First-principles data

## Au2Cs3I [Immm]
HSE06 results
volume per atom: 54.8 Å^3/atom

## ZnSnSb2 [I-42d], +2.4% biaxial strain in the (001) plane
r²SCAN results
ΔE vs. the undeformed cell: 7.776 meV atom⁻¹
avg. in-plane stress (+ = tension): 1.579 GPa

## CdLa2N2 [I4/mmm]
PBEsol results
in-plane ρλ product: 29.45 10⁻¹⁶ Ω m²
ρ0λ along c: 15.23 10⁻¹⁶ Ω m²
Poisson's ratio from the Hill-averaged bulk and shear moduli: 0.249
aggregate compressional wave velocity VP: 4.873 km/s
polycrystalline shear wave velocity: 2.816 km/s
Debye temperature from elastic wave velocities: 349.6 K

## CuInIrZr [F-43m]
optB86b-vdW results
N(E) within ~0.2 eV of EF: 0.722 states/eV per atom
⟨vF⟩: 3.652 10⁵ m/s

## tetragonal lanthanum fluoride selenide
PBEsol results
remark: doubtful
ε(0): 17.9

## Ga3InSb4 [P3m1]
PET-MAD-S 1.6 (machine-learned potential) results
formation energy from the elements: -0.21 eV atom⁻¹

## CuLaSc2 [P4mm]
PET-OMat-S (machine-learned potential) results
G_Hill: 21.81 GPa
Hill-averaged Young's modulus: 57.42 GPa
stiffness matrix element C11: 81.43 GPa
stiffness matrix element C12: 33.06 GPa
stiffness matrix element C13: 44.59 GPa
stiffness matrix element C33: 62.16 GPa

## tetragonal molybdenum digermanide, +1.5% shear strain between [001] and [100]
r²SCAN results
lowest optical phonon frequency at Γ (imaginary shown as negative): 187.2 cm⁻¹

## Ta5V [Cmmm], +2.25% biaxial strain in the (010) plane, other dimensions held
HSE06 results
N(E) within ~0.2 eV of EF: 1.051 states/eV per atom
ΔE vs. the undeformed cell: 23.26 meV atom⁻¹
avg. in-plane stress (+ = tension): 9.092 GPa

## HfSi6V2 [C222]
MS-PBEl results
N(E) within ~0.2 eV of EF: 0.290 states/eV per atom

## Cd3Hg2S5 [R3m], -1% uniaxial strain along [0001]
r²SCAN+D3(BJ) results
volume per atom: 25.2 Å^3/atom

## Rb2AgNbO4 [I-42m]
PBEsol results
average electronic part of the relative permittivity: 3.401
directionally averaged long-wavelength refractive index: 1.844
birefringence (ne − no): -0.124

## B5N4Sb [I-4]
LDA results
hole effective mass mh* harmonically averaged over directions: 0.856 m₀

## Y3Au2Zn [P4/mmm]
BLYP results
N(E) within ~0.2 eV of EF: 0.721 states/eV per atom

## MoNb3W4 [Cm], +0.75% biaxial strain in the (001) plane
HSE06 results
N(E) within ~0.2 eV of EF: 0.420 states/eV per atom
ΔE vs. the undeformed cell: 2.140 meV atom⁻¹
avg. in-plane stress (+ = tension): 2.758 GPa

## Al4SiSnTe2 [I-4], on the lattice of Al4SnSiSe2
DD-RSH-CAM results
calculated VBM–CBM gap: 1.23 eV

## LaHfPt2Ge2 [P-3m1]
MS-B86bl results
N(E) within ~0.2 eV of EF: 0.457 states/eV per atom

## Ga2GeK2O6 [C2/m], at 9 GPa
PBEsol results
lowest optical phonon frequency at Γ (imaginary shown as negative): 122.5 cm⁻¹

## LiNaRaSe4Sn [I-4], +3.6% uniaxial strain along [001], other dimensions held
PBEsol results
ΔE vs. the undeformed cell: 4.223 meV atom⁻¹
longitudinal stress in uniaxial tension (+) or compression (−): 1.264 GPa

## Al3As4In [P-43m]
BLYP results
remark: doubtful
ε(0): 14.1

## La6MnZnN2 [I4/mmm]
PBEsol+SOC results
net spin moment: 0.35 Bohr magnetons per atom

## AgAsLi2 [P63/mmc]
HSEsol results
remark: without LO-TO splitting
highest-frequency Γ mode without LO–TO splitting: 446 cm⁻¹

## Ba2ZrSnO6 [P4/mmm]
HSE06 results
calculated VBM–CBM gap: 4.00 eV
experiment: BaZr0.5Sn0.5O3 (alloy, Pm-3m): band gap 4.2 eV (UV-vis diffuse reflectance at room temperature)

## Au2Ba3P3Pt [R32]
r²SCAN results
N(E) within ~0.2 eV of EF: 0.162 states/eV per atom

## AgF6GaSn [P3], +1.5% biaxial strain in the (0001) plane
BEEF-vdW results
ΔE vs. the undeformed cell: 1.124 meV atom⁻¹
avg. in-plane stress (+ = tension): 1.082 GPa

## AgAu4Sn3 [Pmm2], -2% uniaxial strain along [001]
optB88-vdW results
remark: doubtful: it relaxed to a cell whose proportions differ from the given one's by over 8%
calculated VBM–CBM gap: 0.00 eV

## sphene (calcium titanium silicate) [C2/c]
HSE06 results
formation energy from the elements: -3.19 eV atom⁻¹
experiment: CaTiSiO5 (titanite, P21/c): formation enthalpy -2603 kJ/mol (298 K)

## Cu2Ni [I4/mmm], -2.4% uniaxial strain along [110]
optPBE-vdW results
N(E) within ~0.2 eV of EF: 0.677 states/eV per atom
⟨vF⟩: 4.453 10⁵ m/s
ΔE vs. the undeformed cell: 1.678 meV atom⁻¹
longitudinal stress in uniaxial tension (+) or compression (−): -1.801 GPa

## lithium metaplumbate (Li2PbO3) [C2/c]
HSE06 results
calculated lowest direct bandgap: 2.777 eV

## C2GaInTa4 [P-6m2], on the lattice of Ta4GaAlC2
r²SCAN results
N(E) within ~0.2 eV of EF: 0.359 states/eV per atom

## wolframite-type nickel molybdate [P2/c], +2.4% uniaxial strain along [100], other dimensions held
PBEsol results
remark: not the ground state
maximum local spin moment: 1.496 μB
ΔE vs. the undeformed cell: 4.139 meV atom⁻¹
longitudinal stress in uniaxial tension (+) or compression (−): 5.317 GPa
experiment: unstrained NiMoO4 (C2/m): ordered moment 1.45 μB (for Ni, 1.5 K, neutron powder diffraction)

## Al2Br2SSe [P-1]
r²SCAN+D4 results
volume per atom: 27.4 Å^3/atom